{"formula": "manganese orthosilicate olivine", "xc": "B3LYP", "theoretical least direct gap [eV]": 4.02}
{"formula": "orthoferrite SmFeO3", "xc": "B3LYP", "remark": "4f levels left out", "theoretical least direct gap [eV]": 3.52, "experiment": "optical gap 2.06 eV"}
{"formula": "hemimorphite (Zn4Si2O7(OH)2·H2O)", "xc": "vdW-DF3-opt2", "theoretical least direct gap [eV]": 3.33}
{"formula": "Hg3Tl2Se4", "sg": "C2/c, #15", "case": "based on the r²SCAN-rVV10 crystal structure", "xc": "QSGW with the vertex", "theoretical least direct gap [eV]": 2.12, "experiment": "optical gap 1.57 eV (at an unstated temperature)"}
{"formula": "orthorhombic europium(III) fluoride", "xc": "DFT-r2SCAN", "theoretical least direct gap [eV]": 1.31}
{"formula": "BaGd2CuO5", "sg": "Pnma", "xc": "r2SCAN+D3", "theoretical least direct gap [eV]": 1.65}
{"formula": "geikielite (MgTiO3)", "sg": "R-3", "xc": "vdW-DF-cx", "theoretical least direct gap [eV]": 3.64, "experiment": "band gap 3.7 eV (298 K)"}
{"formula": "Nb2Rb3AsSe11", "sg": "Cc, #9", "case": "based on the r²SCAN-rVV10 crystal structure", "xc": "G0W0@r2SCAN", "theoretical least direct gap [eV]": 2.36}
{"formula": "red lead (Pb3O4)", "case": "at the r2SCAN geometry", "xc": "evGW0", "theoretical least direct gap [eV]": 2.71}
{"formula": "NaClO3", "sg": "P213", "xc": "DFT-r2SCAN", "theoretical least direct gap [eV]": 6.16}
{"formula": "3C-gallium phosphide", "xc": "DFT-PBE", "theoretical least direct gap [eV]": 1.56, "experiment": "smallest direct gap 2.77 eV (E0 transition)"}
{"formula": "ε-FeSi", "sg": "P213", "xc": "BLYP", "theoretical least direct gap [eV]": 0.21, "experiment": "smallest direct gap 0.07 eV (cubic FeSi (B20), single crystal, 7 K, spectroscopic ellipsometry)"}
{"formula": "AuRbI3", "sg": "C2/m, #12", "xc": "DFT (LDA)", "theoretical least direct gap [eV]": 0.35}
{"formula": "In2La2BaS7", "sg": "Pbam, #55", "case": "at the r2SCAN geometry", "xc": "r2SCANh", "theoretical least direct gap [eV]": 2.32}
{"formula": "Ta2Tl4S11", "sg": "P-1, #2", "xc": "rVV10", "theoretical least direct gap [eV]": 1.43}
{"formula": "AsI3 (arsenic triiodide)", "sg": "R-3, #148", "case": "based on the r²SCAN-rVV10 crystal structure", "xc": "r2SCAN0", "theoretical least direct gap [eV]": 3.67}